[PBEsol] Ti-Rh compound TiRh (space group #221), on the lattice of MnRh: avg. NN distance rNN = 2.587 Å, average distance from the Ti site to its 8 nearest neighbors = 2.587 Å
[PBE+D3(BJ)] Ga₂SeS, sheet, +2% biaxial strain in its plane (remark: doubtful): ionisation energy = 6.1 eV
[r²SCAN] scandium indium nitride Sc₄InN₅ (space group #12), +2% biaxial strain in the (001) plane: length of lattice vector a = 10.84 Å, lattice parameter b = 3.283 Å, c-axis lattice parameter = 7.853 Å, mass density = 5.026 g/cc, avg. NN distance rNN = 2.235 Å, shortest In–X distance (X in the first shell) = 2.295 Å
[PBE] wurtzite ZnTe (space group P63mc), +0.5% biaxial strain in the (0001) plane: lowest optical-branch frequency at the BZ center (negative for an imaginary mode) = 41.35 cm⁻¹
[PBE] cadmium zinc sulfide Cd₅ZnS₆ (space group #146), -3% biaxial strain in the (0001) plane: directional harmonic mean hole mass ⟨1/mh*⟩⁻¹ = 0.367 m₀
[PBEsol] cesium lutetium silver iodide Cs₂LuAgI₆ (space group #225), +0.75% shear strain between [110] and [001]: total energy per atom referenced to zero strain = 0.060 meV/atom, shear stress σs = 0.059 GPa
[PBE] nickel molybdenum silicide Ni₆MoSi₆ (space group #191), +1.2% biaxial strain in the (0001) plane: lowest optical-branch frequency at the BZ center (negative for an imaginary mode) = -76.67 cm⁻¹
[PBE] cristobalite-like germanium(IV) selenide (space group #122), -2.4% uniaxial strain along [100]: directional harmonic mean hole mass ⟨1/mh*⟩⁻¹ = 0.457 m₀, total energy per atom referenced to zero strain = 1.266 meV/atom, uniaxial stress (tension positive) = -0.436 GPa
[PBE] barium calcium titanium oxide BaCaTi₂O₆ (space group #25), +3% uniaxial strain along [010]: total energy per atom referenced to zero strain = 5.498 meV/atom, uniaxial stress (tension positive) = 4.685 GPa
[PBE] lithium zirconium molybdenum oxide Li₂ZrMoO₆ (space group #146) (remark: doubtful: it includes the strain energy of another functional's geometry): formation enthalpy = -2.4 eV/atom
[WC] tungsten monophosphide (space group #194) (remark: doubtful: it includes the strain energy of another functional's geometry): energy per atom referenced to the WC-type structure = 67.77 meV/atom
[r²SCAN] hafnium(IV) silicate (space group #12) (remark: doubtful: it includes the strain energy of another functional's geometry): formation enthalpy = -3.2 eV/atom [observed: HfSiO4 (I41/amd): formation enthalpy -2050 kJ/mol, or -3.542 eV/atom (powder, 298 K, drop solution calorimetry)]